compound	symmetry	case	observed	theory	remark	result
InGa2NPAs	P1	-	-	PET-MAD-S 1.6 (machine-learned potential)	-	formation energy from the elements -0.3 eV/atom
tetragonal AlGa₄InNi₆	I4/mmm	-	-	hybrid DFT (HSE06)	-	theoretical bandgap 0.0 eV
orthorhombic ordered Ta₀.₅Nb₀.₅B₂	Pmmm	superlattice period 1 + 1	-	r2SCAN+rVV10	-	volume per atom 9 Å3/atom
tetragonal NaTe₂Tl	P4̄m2	-	-	WC	doubtful: the gap is so narrow that the bands may be crossed or inverted	theoretical E_g^dir 0.028 eV
orthorhombic Al₅Hf	Cmmm	uniaxially strained by -1% along [001]	-	DFT (r2SCAN)	without LO-TO splitting	top zone-centre optical mode 335 cm-1
tetragonal Mg₅O₆Zn	P4/mmm	pressure: 1.5 GPa	-	hybrid DFT (HSE06)	-	theoretical E_g^dir 5.616 eV
monoclinic Li₄N₆PbSnSr₃	Cm	-	-	optB88-vdW	-	theoretical E_g^dir 0.946 eV
2H-vanadium ditelluride	P6₃/mmc	at the lattice parameters of MoTe₂	-	DFT (r2SCAN)	-	net magnetization 0.3 μ_B/atom
orthorhombic sodium metazirconate	Cmmm	-	Na2ZrO3 (C2/c): formation enthalpy = -1686 kJ/mol (powder, 298.15 K, hydrofluoric-acid solution calorimetry)	DFT (r2SCAN)	-	formation energy from the elements -2.8 eV/atom
CdHgSTe	Cm	-	-	DFT (r2SCAN)	-	lowest optical phonon frequency at Γ (imaginary shown as negative) 18.72 cm-1
rhombohedral ordered Mg₀.₂₅Hg₀.₇₅S₀.₅Se₀.₅	R3m	-	-	DFT (r2SCAN)	-	density of states within about 0.2 eV of the Fermi energy 0.384 states/eV per atom
rhombohedral Fe₂GaNi₂	R3̄m	at the lattice parameters of Fe₂Ni₂Al	-	DFT (r2SCAN)	-	density of states within about 0.2 eV of the Fermi energy 0.784 states/eV per atom; spin polarization ratio near the Fermi energy -60.66 %; largest local magnetic moment (spin contribution) 2.874 Bohr magnetons
hexagonal CsLiS	P6₃/mmc	-	-	TASK	-	average electron effective mass 0.57 m₀
tetragonal Co₅Ni	P4/mmm	at the lattice parameters of Rh₅Ni	-	DFT (r2SCAN)	without LO-TO splitting	top zone-centre optical mode 190 cm-1
Ti2CN	Pnnm	on the lattice of Zr2CN	-	hybrid DFT (HSE06)	-	theoretical bandgap 0.0 eV
hexagonal AsBaPd	P6̄m2	-	-	DFT (r2SCAN)	-	density of states within about 0.2 eV of the Fermi energy 0.568 states/eV per atom; average electron speed at the Fermi level 4.856 10⁵ m/s
YPd	Cmcm	-	-	vdW-DF	-	density of states within about 0.2 eV of the Fermi energy 0.704 states/eV per atom; average electron speed at the Fermi level 4.703 10⁵ m/s
cubic In₄N₃Sb	Pm3̄m	-	-	LAK	-	density of states within about 0.2 eV of the Fermi energy 0.446 states/eV per atom
trigonal NbS₂Se₂Sn	P3̄m1	-2.4% equibiaxial strain in (0001)	-	rVV10	-	lowest optical phonon frequency at Γ (imaginary shown as negative) 29.08 cm-1
bcc barium metal	-	-3% equibiaxial strain in (001)	-	HSEsol	-	density of states within about 0.2 eV of the Fermi energy 1.063 states/eV per atom; average electron speed at the Fermi level 4.284 10⁵ m/s; E_strained − E_unstrained 3.648 meV per atom; mean in-plane normal stress in the tension-positive convention -0.300 GPa
hexagonal Al₄C₄Si	P6₃mc	-1.5% equibiaxial strain in (0001)	-	DFT-PBEsol	-	E_strained − E_unstrained 7.675 meV per atom; mean in-plane normal stress in the tension-positive convention -7.532 GPa
trigonal ordered PtSe₁.₂Te₀.₈	P3m1	uniaxially strained by +1.5% along [112̄0]	-	HSEsol	-	density of states within about 0.4 eV of the Fermi energy 0.256 states/eV per atom
rhombohedral Pt₃S₂Sn₂	R3̄m	-	-	PET-OMat-S (machine-learned potential)	-	volume per atom 21 Å3/atom
BaBeGeO4	Cm	-	-	DFT (r2SCAN)	-	formation energy from the elements -2.7 eV/atom
Sn3Se4Te2	P3m1	at 1 GPa	-	r2SCAN+D3(BJ)	-	lowest optical phonon frequency at Γ (imaginary shown as negative) 19.74 cm-1
InSe	F-43m	-	-	TASK	-	density of states within about 0.2 eV of the Fermi energy 0.563 states/eV per atom; average electron speed at the Fermi level 4.940 10⁵ m/s
GaAl3BAs5	R3m	-	-	PET-OMat-S (machine-learned potential)	-	volume per atom 22 Å3/atom
trigonal CdSe₃Sn₂	P3̄m1	-	-	MACE-MPA-0 (machine-learned potential)	without LO-TO splitting	top zone-centre optical mode 150 cm-1
rhombohedral CGe₂Sn	R3m	-	-	HSE03	-	density of states within about 0.4 eV of the Fermi energy 0.041 states/eV per atom
rhombohedral Ba₂PdRh	R3m	uniaxially strained by +2.25% along [11̄00]	-	r2SCAN+rVV10	-	density of states within about 0.2 eV of the Fermi energy 0.576 states/eV per atom; average electron speed at the Fermi level 2.932 10⁵ m/s; E_strained − E_unstrained 2.746 meV per atom; uniaxial stress (tension positive) 1.045 GPa
cubic AuFe₄Zr	F4̄3m	-1.5% equibiaxial strain in (001)	-	EAM (force field)	-	lowest optical phonon frequency at Γ (imaginary shown as negative) 131.8 cm-1
BaSrGe	F-43m	-	-	hybrid DFT (HSE06)	-	theoretical bandgap 0.6 eV